First-principles data

formula, space group, case, functional, result, measured
Sn2PtS6, P-3m1, -, r2SCAN+rVV10, elastic stiffness constant C33 28.06 GPa; elastic stiffness constant C44 11.42 GPa; isotropic Poisson ratio (VRH) 0.238, -
WRu₈, "I4/mmm, #139", -, DFT-PBEsol, elastic stiffness constant C33 498.7 GPa; elastic stiffness constant C44 243.4 GPa; isotropic Poisson ratio (VRH) 0.273; longitudinal sound speed in the polycrystalline material 6.578 km s⁻¹; transverse acoustic velocity vT in polycrystalline form 3.675 km s⁻¹; elastic Debye temperature θD 509.8 K, -
ordered Cd₀.₂₅Zn₀.₇₅S₀.₇₅Te₀.₂₅, "R3m, #160", -, DFT-PBEsol, elastic stiffness constant C33 110.5 GPa; elastic stiffness constant C44 21.81 GPa; isotropic Poisson ratio (VRH) 0.326; longitudinal sound speed in the polycrystalline material 4.511 km s⁻¹; transverse acoustic velocity vT in polycrystalline form 2.292 km s⁻¹; elastic Debye temperature θD 270.5 K, -
Ru₆HfGe₄, "P-6m2, #187", -, DFT-r2SCAN, elastic stiffness constant C33 301.6 GPa; elastic stiffness constant C44 100.5 GPa; isotropic Poisson ratio (VRH) 0.342; longitudinal sound speed in the polycrystalline material 5.535 km s⁻¹; transverse acoustic velocity vT in polycrystalline form 2.713 km s⁻¹; elastic Debye temperature θD 367.6 K, -
MgLa2CoC, P4/mmm, -, DFT-PBEsol, elastic stiffness constant C33 244.5 GPa; elastic stiffness constant C44 39.18 GPa; isotropic Poisson ratio (VRH) 0.325; longitudinal sound speed in the polycrystalline material 4.586 km s⁻¹; transverse acoustic velocity vT in polycrystalline form 2.338 km s⁻¹; elastic Debye temperature θD 282.2 K, -
Sr3B2O6, R-3c, -, DFT-r2SCAN, elastic stiffness constant C33 79.86 GPa; elastic stiffness constant C44 15.83 GPa; isotropic Poisson ratio (VRH) 0.339; longitudinal sound speed in the polycrystalline material 5.374 km s⁻¹; transverse acoustic velocity vT in polycrystalline form 2.654 km s⁻¹; elastic Debye temperature θD 372.2 K, -
Nb₃MoC₄, "I4/mmm, #139", on the lattice of Zr3MoC4, DFT-r2SCAN, elastic stiffness constant C33 394.5 GPa; elastic stiffness constant C44 145.5 GPa; isotropic Poisson ratio (VRH) 0.202; longitudinal sound speed in the polycrystalline material 7.413 km s⁻¹; transverse acoustic velocity vT in polycrystalline form 4.532 km s⁻¹; elastic Debye temperature θD 646.2 K, -
CsRbCdFeH6, P3m1, -, DFT-HSE06, elastic stiffness constant C33 136.8 GPa; elastic stiffness constant C44 6.59 GPa; isotropic Poisson ratio (VRH) 0.257; longitudinal sound speed in the polycrystalline material 3.241 km s⁻¹; transverse acoustic velocity vT in polycrystalline form 1.853 km s⁻¹; elastic Debye temperature θD 240.4 K, -
AuNi₂InSn₄, "P-3m1, #164", -, DFT-PBEsol, elastic stiffness constant C33 162.0 GPa; elastic stiffness constant C44 40.17 GPa; isotropic Poisson ratio (VRH) 0.316; longitudinal sound speed in the polycrystalline material 3.903 km s⁻¹; transverse acoustic velocity vT in polycrystalline form 2.026 km s⁻¹; elastic Debye temperature θD 247.3 K, -
Al₆N₅As, "R3, #146", -, DFT-r2SCAN, elastic stiffness constant C33 309.8 GPa; elastic stiffness constant C44 88.16 GPa; isotropic Poisson ratio (VRH) 0.254; empirically predicted hardness HV 15.04 GPa; longitudinal sound speed in the polycrystalline material 9.229 km s⁻¹; transverse acoustic velocity vT in polycrystalline form 5.299 km s⁻¹, -
Nb₃Ni₂, "P6₃/mmc, #194", on the lattice of Nb3Pt2, DFT-r2SCAN, elastic stiffness constant C33 118.0 GPa; elastic stiffness constant C44 41.90 GPa; isotropic Poisson ratio (VRH) 0.347; longitudinal sound speed in the polycrystalline material 4.157 km s⁻¹; transverse acoustic velocity vT in polycrystalline form 2.014 km s⁻¹; elastic Debye temperature θD 251.1 K, -
Sc₃Ni₂Cu, "P-3m1, #164", -, DFT-r2SCAN, elastic stiffness constant C33 173.4 GPa; elastic stiffness constant C44 42.54 GPa; isotropic Poisson ratio (VRH) 0.321; longitudinal sound speed in the polycrystalline material 5.558 km s⁻¹; transverse acoustic velocity vT in polycrystalline form 2.852 km s⁻¹; elastic Debye temperature θD 377.3 K, -
ordered W₀.₂₅Mo₀.₇₅S₁.₇₅Se₀.₂₅, "P3m1, #156", -, rVV10, elastic stiffness constant C33 56.81 GPa; elastic stiffness constant C44 13.93 GPa; isotropic Poisson ratio (VRH) 0.240, -
BaPbRuGe₂, "I4mm, #107", -, DFT-PBEsol, elastic stiffness constant C33 118.9 GPa; elastic stiffness constant C44 24.30 GPa; isotropic Poisson ratio (VRH) 0.331; longitudinal sound speed in the polycrystalline material 3.771 km s⁻¹; transverse acoustic velocity vT in polycrystalline form 1.894 km s⁻¹; elastic Debye temperature θD 221.6 K, -
AgGaS₂ (silver gallium disulfide), "P3m1, #156", -, DFT-PBEsol, elastic stiffness constant C33 193.4 GPa; elastic stiffness constant C44 17.23 GPa; isotropic Poisson ratio (VRH) 0.364; longitudinal sound speed in the polycrystalline material 4.667 km s⁻¹; transverse acoustic velocity vT in polycrystalline form 2.161 km s⁻¹; elastic Debye temperature θD 274.7 K, "AgGaS2 (I-42d): Poisson's ratio = 0.37, Debye temperature = 255 K"
Hf2ReRh, P4/mmm, -, DFT-PBEsol, elastic stiffness constant C33 361.9 GPa; elastic stiffness constant C44 79.56 GPa; isotropic Poisson ratio (VRH) 0.310; longitudinal sound speed in the polycrystalline material 4.602 km s⁻¹; transverse acoustic velocity vT in polycrystalline form 2.414 km s⁻¹; elastic Debye temperature θD 313.5 K, -
Xe (xenon), "P6₃/mmc, #194", at 1.5 GPa, HSE06+D3, elastic stiffness constant C33 16.75 GPa; elastic stiffness constant C44 3.10 GPa; isotropic Poisson ratio (VRH) 0.325, -
Ba₂Lu₂O₅, "P4/mmm, #123", at 20 GPa, DFT-HSE06, elastic stiffness constant C33 183.0 GPa; elastic stiffness constant C44 42.83 GPa; isotropic Poisson ratio (VRH) 0.363; longitudinal sound speed in the polycrystalline material 5.305 km s⁻¹; transverse acoustic velocity vT in polycrystalline form 2.461 km s⁻¹; elastic Debye temperature θD 335.6 K, -
MgSnF₆ (magnesium hexafluorostannate), "P312, #149", -, DFT-PBEsol, elastic stiffness constant C33 109.5 GPa; elastic stiffness constant C44 49.89 GPa; isotropic Poisson ratio (VRH) 0.222; longitudinal sound speed in the polycrystalline material 4.681 km s⁻¹; transverse acoustic velocity vT in polycrystalline form 2.797 km s⁻¹; elastic Debye temperature θD 395.9 K, -
V₂AuAl, "I4/mmm, #139", -, DFT-PBEsol, elastic stiffness constant C33 312.0 GPa; elastic stiffness constant C44 124.5 GPa; isotropic Poisson ratio (VRH) 0.361, -
NaAlAsH, P63mc, -, DFT-r2SCAN, elastic stiffness constant C33 45.67 GPa; elastic stiffness constant C44 21.83 GPa; isotropic Poisson ratio (VRH) 0.215; longitudinal sound speed in the polycrystalline material 5.221 km s⁻¹; transverse acoustic velocity vT in polycrystalline form 3.144 km s⁻¹; elastic Debye temperature θD 390.5 K, -
Hf2Cu2AlSiAs2, P-4m2, -, DFT-r2SCAN, elastic stiffness constant C33 159.1 GPa; elastic stiffness constant C44 76.50 GPa; isotropic Poisson ratio (VRH) 0.262; longitudinal sound speed in the polycrystalline material 5.051 km s⁻¹; transverse acoustic velocity vT in polycrystalline form 2.868 km s⁻¹; elastic Debye temperature θD 375.9 K, -
Ti₄AlC₂O, "P-6m2, #187", -, DFT-r2SCAN, elastic stiffness constant C33 361.6 GPa; elastic stiffness constant C44 126.3 GPa; isotropic Poisson ratio (VRH) 0.194; longitudinal sound speed in the polycrystalline material 9.031 km s⁻¹; transverse acoustic velocity vT in polycrystalline form 5.568 km s⁻¹; elastic Debye temperature θD 802.0 K, -
ordered Ti₁.₅Zr₀.₅BiP, "P3m1, #156", -, DFT-PBEsol, elastic stiffness constant C33 178.9 GPa; elastic stiffness constant C44 105.6 GPa; isotropic Poisson ratio (VRH) 0.260; longitudinal sound speed in the polycrystalline material 5.091 km s⁻¹; transverse acoustic velocity vT in polycrystalline form 2.898 km s⁻¹; elastic Debye temperature θD 359.4 K, -
LuOF (lutetium oxide fluoride), "R-3m, #166", -, DFT-PBEsol, elastic stiffness constant C33 214.5 GPa; elastic stiffness constant C44 86.80 GPa; isotropic Poisson ratio (VRH) 0.306; longitudinal sound speed in the polycrystalline material 5.094 km s⁻¹; transverse acoustic velocity vT in polycrystalline form 2.692 km s⁻¹; elastic Debye temperature θD 388.4 K, -
Sr₂Ti₂P₂OF₂, "I4/mmm, #139", -, DFT-PBEsol, elastic stiffness constant C33 103.5 GPa; elastic stiffness constant C44 44.70 GPa; isotropic Poisson ratio (VRH) 0.264; longitudinal sound speed in the polycrystalline material 5.962 km s⁻¹; transverse acoustic velocity vT in polycrystalline form 3.377 km s⁻¹; elastic Debye temperature θD 438.6 K, -
SrPdP, "P6₃/mmc, #194", -, DFT-r2SCAN, elastic stiffness constant C33 111.1 GPa; elastic stiffness constant C44 33.39 GPa; isotropic Poisson ratio (VRH) 0.303; longitudinal sound speed in the polycrystalline material 4.800 km s⁻¹; transverse acoustic velocity vT in polycrystalline form 2.550 km s⁻¹; elastic Debye temperature θD 302.3 K, -
NaScAsH, "P6₃mc, #186", on the lattice of NaAlAsH, DFT-r2SCAN, elastic stiffness constant C33 46.58 GPa; elastic stiffness constant C44 25.74 GPa; isotropic Poisson ratio (VRH) 0.390; longitudinal sound speed in the polycrystalline material 4.548 km s⁻¹; transverse acoustic velocity vT in polycrystalline form 1.930 km s⁻¹; elastic Debye temperature θD 245.0 K, -
YPd₂Al₃, "P6/mmm, #191", -, DFT-PBEsol, elastic stiffness constant C33 257.7 GPa; elastic stiffness constant C44 71.79 GPa; isotropic Poisson ratio (VRH) 0.262; longitudinal sound speed in the polycrystalline material 5.939 km s⁻¹; transverse acoustic velocity vT in polycrystalline form 3.374 km s⁻¹; elastic Debye temperature θD 432.7 K, -
Al₅PtPd₂, "I4/mmm, #139", on the lattice of Al5PtNi2, DFT-HSE06, elastic stiffness constant C33 255.2 GPa; elastic stiffness constant C44 108.2 GPa; isotropic Poisson ratio (VRH) 0.345; longitudinal sound speed in the polycrystalline material 6.256 km s⁻¹; transverse acoustic velocity vT in polycrystalline form 3.041 km s⁻¹; elastic Debye temperature θD 429.7 K, -
HfPd₂In, "P4/mmm, #123", -, DFT-r2SCAN, elastic stiffness constant C33 186.0 GPa; elastic stiffness constant C44 55.76 GPa; isotropic Poisson ratio (VRH) 0.398; longitudinal sound speed in the polycrystalline material 4.069 km s⁻¹; transverse acoustic velocity vT in polycrystalline form 1.674 km s⁻¹; elastic Debye temperature θD 216.7 K, "HfPd2In (Heusler, Fm-3m): Debye temperature = 243 K (ceramic, calorimetric, specific heat)"
BiGaSeO6, P312, -, DFT-r2SCAN, elastic stiffness constant C33 210.7 GPa; elastic stiffness constant C44 78.23 GPa; isotropic Poisson ratio (VRH) 0.305; longitudinal sound speed in the polycrystalline material 6.082 km s⁻¹; transverse acoustic velocity vT in polycrystalline form 3.224 km s⁻¹; elastic Debye temperature θD 467.6 K, -